| Compound | Symmetry | Case | Functional | Result | experiment |
|---|---|---|---|---|---|
| Ga2SiTe | I-42d | - | r2SCAN+rVV10 | formation energy per atom -0.18 eV per atom | - |
| Nb2La3Ge2 | P2/m, no. 10 | - | r2SCAN | formation energy per atom -0.54 eV per atom | - |
| S | P4/n, no. 85 | - | a fit to the RPA's screening (on r2SCAN's bands) | range-separation parameter μ 1.18 Å⁻¹ | - |
| Al6Mn6NbSi8 | C2, no. 5 | - | r2SCAN | maximum local moment m_max 1.89 Bohr magnetons; saturation magnetisation μ_0M_s 0.00 T; magnitude of the spin polarisation P at the Fermi energy 0.00 % | - |
| V7LiAs8 | C2/m, no. 12 | - | r2SCAN | maximum local moment m_max 1.69 Bohr magnetons; saturation magnetisation μ_0M_s 0.08 T; magnitude of the spin polarisation P at the Fermi energy 12 %; min(E_non-FM) − E_FM -30.7 meV per magnetic atom | - |
| AlTi3N5 | Cm | - | r2SCAN | density 4.19 g/cm3; signed distance to the hull of all other phases (positive above) 133 meV/atom; cohesive energy E_c 6.18 eV per atom | - |
| Ge2N | P-1 | - | r2SCAN | magnetization M 0.00 μ_B/atom | - |
| TlPbOI | C2/m | - | r2SCAN+rVV10 | atomic volume 29.1 Å³/atom | - |
| NiGaSbS4 | R-3m | - | r2SCAN+rVV10 | maximum local moment m_max 1.39 Bohr magnetons; saturation magnetisation μ_0M_s 0.00 T; min(E_non-FM) − E_FM -2 meV per magnetic atom | - |
| SnHgLi2Se4 | Pmn21, no. 31 | light: lamp, lifetime: 1, gap: HSE06, bands: semilocal | AMSET (on r2SCAN's bands) | μ_n in the cell 105.3 cm²/(V s); hole mobility μ_p in the solar cell 8.2 cm²/(V s) | - |
| CuCa5N7 | Pmmm, no. 47 | - | the learned potential PET-MAD, at its own relaxed structure and not DFT's | volume after relaxation with a machine learning potential 15.01 Å³/atom; formation energy from a machine learning potential at its own optimized geometries -0.640 eV per atom; formation energy with respect to competing phases, with relaxations and energies from the same ML interatomic potential 60 meV/atom | - |
| HfMn2Se4 | Cmmm, no. 65 | - | r2SCAN+rVV10 | density 6.44 g/cm3; signed distance to the hull of all other phases (positive above) 33 meV/atom; cohesive energy E_c 4.65 eV per atom | - |
| GaCoSb2 | P1, no. 1 | - | r2SCAN+rVV10 | atomic volume 20.8 Å³/atom | - |
| V3CeO9 | P-1, no. 2 | - | r2SCAN | formation energy per atom -2.78 eV per atom | - |
| Cu4BiO3 | P-1, no. 2 | - | r2SCAN+rVV10 | density 7.97 g/cm3; signed distance to the hull of all other phases (positive above) 82 meV/atom; cohesive energy E_c 4.10 eV per atom; electronic DOS g(E_F) 0.04 per eV per atom | - |
| CaGeO3 | R-3c, no. 167 | - | TASK | computed E_g^dir − E_g (TASK) 0.13 eV | - |
| IrSr3O5 | P21, no. 4 | - | r2SCAN | density 6.57 g/cm3; signed distance to the hull of all other phases (positive above) 62 meV/atom; cohesive energy E_c 5.29 eV per atom | - |
| ReAg2Cl6 | P-31m, no. 162 | - | r2SCAN | density 4.93 g/cm3; signed distance to the hull of all other phases (positive above) 31 meV/atom; cohesive energy E_c 3.10 eV per atom | - |
| NaTcO5As | Pna21, no. 33 | - | HSE06 | computed energy band gap 2.97 eV | - |
| AuCs | P63/mmc, no. 194 | - | r2SCAN | atomic volume 40.4 Å³/atom | AuCs (Pm-3m): volume = 38.71 Å³/atom (diffraction) |
| (0001)-oriented Tc6Ba5O18 surface | P-6m2, no. 187 | - | r2SCAN | surface energy σ 1.43 J/m² | - |
| Zn2Pb3S4 | R-3m, no. 166 | - | r2SCAN+rVV10 | magnetization M 0.00 μ_B/atom | - |
| HfN2 | I4/mcm | (114) surface | r2SCAN | surface energy σ 1.65 J/m² | - |
| SnSr3OSe4 | I4cm, no. 108 | no spin | r2SCAN | atomic volume 27.2 Å³/atom | - |
| VCu4O4 | P21/m, no. 11 | - | HSE06 | formation energy per atom -1.14 eV per atom | - |
| Al4AcLa3O12 | I4/mmm, no. 139 | - | HSE06 | atomic volume 10.9 Å³/atom | - |
| Mg2CaSe3 | I4/mmm, no. 139 | - | HSE06 | computed minimum direct energy gap 3.00 eV; computed E_g (with SOC) 2.85 eV | - |
| Li3C2Br | Cm, no. 8 | - | diffusion Monte Carlo on cohesion (with LDA's fixed nodes, against r2SCAN) | change in cohesive energy on going from DFT to diffusion QMC 0.07 eV per atom | - |
| TaCuBa2O6 | Fm-3m, no. 225 | - | r2SCAN+U | formation energy per atom -2.66 eV per atom | - |
| NiCo4 | I4/m, no. 87 | - | r2SCAN | maximum local moment m_max 1.97 Bohr magnetons; saturation magnetisation μ_0M_s 1.76 T; magnitude of the spin polarisation P at the Fermi energy 71 %; min(E_non-FM) − E_FM 137 meV per magnetic atom | Ni0.2Co0.8 (alloy, hcp, P63/mmc): saturation magnetisation = 1.635 T |
| SnY2Se4 | R-3m, no. 166 | - | r2SCAN | magnetization M 0.00 μ_B/atom | - |
| AlInTe3 | Cc, no. 9 | - | r2SCAN+rVV10 | formation energy per atom -0.46 eV per atom | - |